Computed values

At the GGA-PBEsol level, CdZrO3 in Pnma shows a volume of 12.5 Å³ per atom.

At the HSE06+D3(BJ) level, C6H2F4O2 in P21/c (+1% biaxial strain in the (010) plane) shows a volume of 11.1 Å³ per atom.

According to HSE, Nb$_{3}$Ru$_{4}$Pt in I4/mmm has a calculated band gap of 0.00 eV.

According to PET-OMAD-S (machine-learned potential), ordered Mg$_{0.5}$Zn$_{0.5}$MoO$_{4}$ in P2 (+0.75% shear strain between [010] and [001]) has an energy relative to the unstrained cell of 0.100 meV/atom and a shear stress of 0.389 GPa.

At the HSE level, thortveitite-type Sc$_{2}$Si$_{2}$O$_{7}$ shows a calculated smallest direct gap of 6.554 eV and a hole mass (harmonic mean over directions) of 2.944 m_e.

At the HSE level, Hg$_{3}$Zn$_{3}$S$_{4}$Se$_{2}$ in P3m1 (+1.5% uniaxial strain along [11-20], other dimensions held) shows a calculated band gap of 0.68 eV.

At the GFN1-xTB (tight binding) level, Ti$_{3}$MoN$_{4}$ in R$\bar{3}$m shows an elastic constant C11 of 228.4 GPa, an elastic constant C12 of 127.3 GPa, an elastic constant C13 of 95.24 GPa, an elastic constant C33 of 189.3 GPa and an elastic constant C44 of -154.8 GPa.

According to r²SCAN, Sr₈AuN₄ in R3̄m, No. 166 has a volume of 28.6 Å³ per atom.

At the MACE-MPA-0 (machine-learned potential) level, Ni$_{5}$IrGe$_{3}$ in Amm2 shows a formation energy of -0.26 eV per atom.

According to rev-vdW-DF2, Mo$_{3}$VSe$_{3}$Te$_{5}$ in P3m1 (at 1.5 GPa) has a net magnetic moment of 0.07 μB per atom.

At the GGA-PBEsol level, ordered Ga$_{0.6}$Al$_{0.4}$As in I$\bar{4}$m2 (+1.5% uniaxial strain along [100]) shows a hole mass (harmonic mean over directions) of 0.133 m_e, an energy relative to the unstrained cell of 1.634 meV/atom and a uniaxial stress, positive in tension of 1.583 GPa.

According to HSE, ordered In$_{0.5}$Ga$_{0.5}$P$_{0.5}$Sb$_{0.5}$ in P$\bar{4}$m2 has a calculated band gap of 0.44 eV.

According to HSE06+D3, CrCl$_{2}$ in Cmc2$_{1}$ (remark: not the ground state) has a volume of 23.7 Å³ per atom. In the lab, CrCl2 (Pnnm) shows a volume of 23.00 Å³/atom (diffraction).

According to GGA-PBEsol, Hf$_{2}$Ag in Cmmm has a lowest optical phonon at the zone centre (negative if imaginary) of 50.74 cm⁻¹.

At the PBEsol+DMFT level, Mo$_{2}$IrO$_{6}$ in P$\bar{3}$m1 (at 2.5 GPa) (remark: not the ground state) shows a largest lasting moment of a d shell in the paramagnet of 1.844 μB and a largest instantaneous moment of a d shell of 2.180 μB.

According to GGA-PBEsol, Sc$_{2}$VPO$_{8}$ in I$\bar{4}$m2 has a mean electron effective mass of 1.56 electron masses.

According to LDA, NdMg2La in Fm-3m (remark: not the ground state) has a net magnetic moment of 0.99 μB per atom.

At the GGA-PBEsol level, Fe2Pt3Pd2 in C2/m (spins 120° spiral) shows a net magnetic moment of 0.00 μB per atom.

At the GGA-PBEsol level, Ga3In2 in R-3m (remark: without LO-TO splitting) shows a highest zone-center phonon frequency of 154 cm⁻¹.

According to GGA-PBEsol, Sr$_{2}$Ga$_{2}$O$_{5}$ in Immm (remark: doubtful) has a hole mass (harmonic mean over directions) of 1.791 m_e.

According to PBEsol+DMFT, Sc$_{2}$Co$_{3}$Si in P6$_{3}$/mmc has a largest lasting moment of a d shell in the paramagnet of 0.177 μB, a largest instantaneous moment of a d shell of 1.425 μB and a mass enhancement of the quasiparticles of 1.341.

According to PET-OMat-S (machine-learned potential), Ru$_{4}$Pt$_{3}$ in I4/mmm has a volume of 14.6 Å³ per atom.

At the rev-vdW-DF2 level, In$_{3}$Ag$_{2}$Co$_{2}$Sb$_{3}$ in P3m1 shows a density of states within about 0.2 eV of the Fermi level of 0.600 states/eV per atom.

At the r²SCAN+SOC level, Ca2AsI in P3m1 (remark: doubtful) shows a hole mass (harmonic mean over directions) of 1.057 m_e.

At the PET-MAD-S 1.6 (machine-learned potential) level, Sr$_{3}$Mg$_{2}$Ag$_{2}$Sb$_{4}$ in P$\bar{3}$m1 shows a shear modulus (Hill average) of 27.84 GPa, a Young's modulus (Hill average) of 68.24 GPa, an elastic constant C11 of 91.22 GPa, an elastic constant C12 of 30.67 GPa, an elastic constant C13 of 20.05 GPa and an elastic constant C33 of 59.99 GPa.

According to r²SCAN, Ni$_{3}$Al in I4/mmm has a formation energy of -0.37 eV per atom. Measurements on Ni3Al (Cu3Au type, Pm-3m) find a formation enthalpy of -37.6 kcal/mol.

According to LDA, PdAg$_{3}$Au$_{3}$In$_{5}$ in P3m1 has a density of states within about 0.4 eV of the Fermi level of 0.388 states/eV per atom.

At the GGA-PBEsol level, CdZrN2 in I41/amd (on the lattice of MgZrN2) (remark: doubtful: the gap is so narrow that the bands may be inverted) shows a hole mass (harmonic mean over directions) of 0.486 m_e.

At the r²SCAN level, ordered In$_{0.5}$Ga$_{0.5}$As in P3m1 (on the lattice of InGaSb2) shows a calculated band gap of 0.00 eV. In the lab, unstrained In0.5Ga0.5As (alloy, F-43m) shows a band gap of 0.81 eV.

At the r²SCAN level, PdSn3P4 in Pc shows a formation energy of -0.06 eV per atom.

At the r²SCAN level, Mo3Si4C7 in R3m shows a lattice constant a of 3.104 Å, a lattice constant c of 57.21 Å, a density of 5.053 g/cm³, a mean distance to the nearest neighbour of 1.916 Å, a shortest distance from C to its first shell of neighbours of 1.866 Å and a longest distance from C to its first shell of neighbours of 2.110 Å.

According to HSE, Cd$_{3}$CaO$_{4}$ in Cmmm has a calculated smallest direct gap of 1.557 eV.